First-principles data

MoCr2Si6 (space group C222) was studied in PET-OMat-S (machine-learned potential), where its cell volume per atom equals 12.5 Å³/atom.
Sn3GeSe8 (space group C2/m) was studied in rev-vdW-DF2, where its cell volume per atom equals 25.4 Å³/atom.
GaAlP2 (space group P-4m2) was studied in LDA, where its cell volume per atom equals 19.9 Å³/atom.
chalcopyrite CuAlS2 was studied in PBE+D3(BJ), where its cell volume per atom equals 18.1 Å³/atom. Measurements on it find a volume of 18.38 Å³/atom (diffraction).
Ta2NbCrN4 (space group P3m1) (+2.4% biaxial strain in the (0001) plane) was studied in AM05 (remark: doubtful), where its cell volume per atom equals 12.3 Å³/atom.
Ga2AlAs3 (space group I-4m2) was studied in PBEsol+D3(BJ), where its cell volume per atom equals 22.4 Å³/atom.
ScB2N3 (space group Cmcm) was studied in rev-vdW-DF2, where its cell volume per atom equals 9.2 Å³/atom.
awaruite (FeNi3) (+1% uniaxial strain along [111]) was studied in GGA-PBEsol, where its cell volume per atom equals 10.7 Å³/atom. When unstrained FeNi3 (Pm-3m) is measured, the volume is 11.14 Å³/atom (diffraction).
Within PET-OMat-S (machine-learned potential), In2GaAl2P5 (space group Cm) (-2% biaxial strain in the (010) plane) is found to have a cell volume per atom of 22.3 Å³/atom.
W (space group Im-3m) (+0.75% biaxial strain in the (110) plane) was studied in PET-MAD-S 1.6 (machine-learned potential), where its cell volume per atom equals 16.1 Å³/atom. In the lab, unstrained W (Im-3m) shows a volume of 15.85 Å³/atom (298 K, diffraction).
Within LDA, Cd5S3Se2 (space group R3m) (+3% biaxial strain in the (0001) plane) is found to have a cell volume per atom of 26.5 Å³/atom.
AuSn8Sb (space group C222) (-0.75% biaxial strain in the (001) plane) was studied in GGA-PBEsol, where its cell volume per atom equals 27.1 Å³/atom.
GeSc2Se2Te2 (space group I-4m2) (+1.6% biaxial strain in the (001) plane) was studied in GGA-PBE, where its cell volume per atom equals 27.5 Å³/atom.
Within r²SCAN, SrZnO2 (space group Pnma) is found to have a cell volume per atom of 13.7 Å³/atom. Experimentally, SrZnO2 (Pnma) has a volume of 13.90 Å³/atom (diffraction).
zinc-blende BP (space group F-43m) (+3% uniaxial strain along [111]) was studied in PBE+D3(BJ), where its cell volume per atom equals 11.8 Å³/atom. When unstrained BP (F-43m) is measured, the volume is 11.77 Å³/atom (diffraction).
Within PET-OMAD-S (machine-learned potential), Cu3Au-type PdCu3 (+1% biaxial strain in the (111) plane) is found to have a cell volume per atom of 12.4 Å³/atom. As measured, unstrained PdCu3 (Pm-3m) has a volume of 12.56 Å³/atom (diffraction).